Calculated properties

Within DFT-HSE06, gallium arsenide (GaAs) (under +2.25% shear between [110] and [001]) is found to have a computed smallest direct gap of 1.291 eV, an energy relative to the unstrained cell of 2.206 meV/atom and a shear stress of 1.369 GPa. Experiment gives unstrained GaAs (sphalerite, F-43m) a band gap of 1.42 eV (298 K).
Within PBEsol+D3, lutetium gallium oxide (LuGaO3) in Imma, #74 is found to have a computed smallest direct gap of 3.495 eV.
Sc2Se2Te in Immm, #71 (biaxially strained by +1.5% in the (100) plane) was studied in WC, where its computed smallest direct gap equals 1.138 eV.
cubic cadmium peroxide was studied in DD-r2SCANH, where its computed smallest direct gap equals 3.983 eV.
Al6As5Sb in Pmm2 (on the lattice of Ga6As5Sb) was studied in DFT-HSE06, where its computed smallest direct gap equals 1.526 eV.
Within HSE06+D3(BJ), zinc bismuth iodide (ZnBiI) in Cmcm, #63 (constrained to the ZnSbI lattice) is found to have a computed smallest direct gap of 0.505 eV.
Within HSE06+D3(BJ), H3F2 in P1, #1 (at 4.5 GPa) is found to have a computed smallest direct gap of 10.80 eV.
HfSiC2 in Pmc21, #26 was studied in B3LYP, where its computed smallest direct gap equals 1.578 eV.
Within HISS+SOC, CdZn6Te7 in R3m is found to have a computed smallest direct gap of 2.048 eV.
tetragonal strontium carbide in I4/mmm, #139 (biaxially strained by +1.2% in the (110) plane) was studied in DFT-HSE06, where its computed smallest direct gap equals 3.797 eV, its energy relative to the unstrained cell equals 2.341 meV/atom and its mean in-plane stress, positive in tension equals 1.638 GPa.
TaSe2H in R3m was studied in SOGGA11-X, where its computed smallest direct gap equals 4.280 eV.
Within PBE0, Mg2SeTe in P3m1, #156 is found to have a computed smallest direct gap of 3.283 eV.
Within DFT-HSE06, ZnPbSn2P3Sb in P1 is found to have a computed smallest direct gap of 1.116 eV.
γ-gallium selenide was studied in DD-PBE0, where its computed smallest direct gap equals 1.698 eV. In the lab, it shows a band gap of 2.0 eV.
Within SCAN+rVV10, orthorhombic silver sulfate in Fddd, #70 is found to have a computed smallest direct gap of 1.739 eV.
titanium platinum tin silicide (Ti4Pt4Sn3Si) in Pmm2, #25 (constrained to the Ti4Pt4Ge3Si lattice) was studied in LC-ωPBE, where its computed smallest direct gap equals 5.764 eV.
Si3Ge2Sn in I-4m2, #119 was studied in r2SCAN+rVV10, where its computed smallest direct gap equals 0.364 eV.
lithium zirconium chloride (Li2ZrCl6) in R-3, #148 was studied in HSE06+D3, where its computed smallest direct gap equals 5.104 eV.
mercury cadmium selenide (HgCd3Se4) in P-43m, #215 (constrained to the HgZn3Se4 lattice) was studied in DFT-PBEsol, where its computed smallest direct gap equals 0.364 eV.
Within RS-DDH, TiSi2C3 in P3m1, #156 ((10-10) biaxial strain, ε∥ = +1%, ε⊥ = 0) is found to have a computed smallest direct gap of 1.786 eV.
calcium lanthanum silver sulfide (CaLaAgS3) in P21/m, #11 was studied in HISS+SOC, where its computed smallest direct gap equals 2.484 eV.
Cu2ZrTe3 in C2/m was studied in DFT-HSE06, where its computed smallest direct gap equals 0.676 eV.
intermetallic MgZrIrIn in F-43m, #216 was studied in HSEsol, where its computed smallest direct gap equals 1.814 eV.
Within r2SCAN+D3(BJ)-ATM, indium gallium aluminum phosphide (In2Ga4AlP7) in Imm2, #44 (+1% strain applied along the [100] axis) is found to have a computed smallest direct gap of 1.542 eV.